Calculated properties

Pt3TeSe5 [P3m1, No. 156], substitutional Bi on the Se site (Bi_Se) (site 3 of 5), 1 out of 20 by r²SCAN+rVV10 -> average DOS within approximately ±0.4 eV of the Fermi level 0.285 states/eV per atom
Ag2Cu3NiSn2 [Amm2], Bi substituting for Sn (site 1 of 2), 12.5% Bi by r²SCAN -> average DOS within approximately ±0.4 eV of the Fermi level 0.362 states/eV per atom
Ga2Hf [I41/amd, No. 141], (001) face, d_slab = 12.6 Å by GGA-PBEsol -> average DOS within approximately ±0.2 eV of the Fermi level 0.318 states/eV per atom
eta2-CuAl by GGA-PBE -> average DOS within approximately ±0.4 eV of the Fermi level 0.202 states/eV per atom
Sr3CrN3 [P63/m] by GGA-PBEsol (remark: doubtful: it includes the strain energy of another functional's geometry) -> ΔEf -0.94 eV per atom
ordered ZnS0.5Se0.5 [Cm, No. 8], (010) face, d_slab = 9.7 Å by LDA -> ionization potential (IP) 6.01 eV
In2AlN3 [Cm], Si substituting for N (site 2 of 6), 16.7% Si by GGA-PBEsol -> computed energy of the lowest unoccupied state relative to the highest occupied state 0.000 eV
zinc-blende GaN [F-43m, No. 216], substitutional C on the N site (C_N), 1 out of 16 by SevenNet-0+D3(BJ) (machine-learned potential) -> substitution energy 3.03 eV
AlGa2Sb3 [P3m1, No. 156] by r²SCAN (remark: doubtful: it includes the strain energy of another functional's geometry) -> ΔEf -0.23 eV per atom
Zn2MgO3 [C2/m, No. 12] by PBE+D3(BJ) (remark: doubtful: it includes the strain energy of another functional's geometry) -> ΔEf -1.78 eV per atom
Al3Ga2P2As3 [Imm2, No. 44] by HSE06@PBE -> computed energy gap 1.98 eV
Cr2TiS4 [C2/m] by GGA-PBEsol -> ΔEf -0.97 eV per atom
VWSi4 [Cmmm], (010) surface, 15.6 Å film by GGA-PBEsol -> E_vac − EF 4.36 eV
EuZn3 [Fm-3m], (110) surface, 7.0 Å film by PW91 -> largest on-site spin moment 6.782 μ_B
SiGe3N4O2 [P1, No. 1] by SevenNet-0 (machine-learned potential) -> arithmetic mean of the Voigt and Reuss shear moduli 59.98 GPa, isotropic Young's modulus in the Voigt–Reuss–Hill (VRH) scheme 145.3 GPa, maximum zone-centre vibrational frequency of the computational cell 925.1 cm⁻¹, ΔE_mix vs. Cmc21 Si2N2O and Cmc21 Ge2N2O 2.102 meV atom⁻¹, Poisson's ratio (Hill) 0.211, longitudinal sound velocity vl (polycrystalline) 6.364 km s⁻¹
TiZrHf2O8 [P-42m, No. 111], neutral missing Hf atom (v_Hf), 24-atom supercell by GGA-PBE -> total magnetization of the cell 4 μ_B
Ir6MoTi5 [Pm, No. 6], neutral H interstitial (H_i), 24-atom supercell by r²SCAN -> average DOS within approximately ±0.4 eV of the Fermi level 0.572 states/eV per atom
wurtzite SiC, (10-10) face, 8.0 Å thick hydrogen-passivated film by GGA-PBE -> z_max − z_min of the non-H nuclei in the slab 6.199 Å, smallest separation between two non-hydrogen atoms 1.881 Å
Cr2Br3Cl3, sheet by HSEsol (remark: doubtful) -> conduction band minimum below the vacuum level 4.30 eV
PtPdSi [I-4m2], (100) surface, 6.1 Å film by SevenNet-l3i5 (machine-learned potential) (remark: doubtful) -> surface energy 1.23 J m⁻²
hexagonal CdS, (10-10) face, d_slab = 10.7 Å by r²SCAN+D4 -> conduction band minimum below the vacuum level 4.30 eV [measured: CdS (P63mc): electron affinity 4.8 eV (single crystal, photoemission)]
NbTiN2 [P3m1, No. 156], (11-20) face, d_slab = 8.0 Å by GGA-PBE -> E_vac − EF 3.52 eV
MoTiCN [P3m1, No. 156], substitutional Si on the C site (Si_C) (site 2 of 2), 1 out of 8 by PET-MAD-S 1.6 (machine-learned potential) -> substitution energy 2.06 eV
TaZrHfSe6, substitutional Bi on the Se site (Bi_Se) (next to 2 Ta and 1 Zr) in a sheet, 1 out of 18 by GGA-PBEsol (remark: doubtful) -> substitution energy 2.02 eV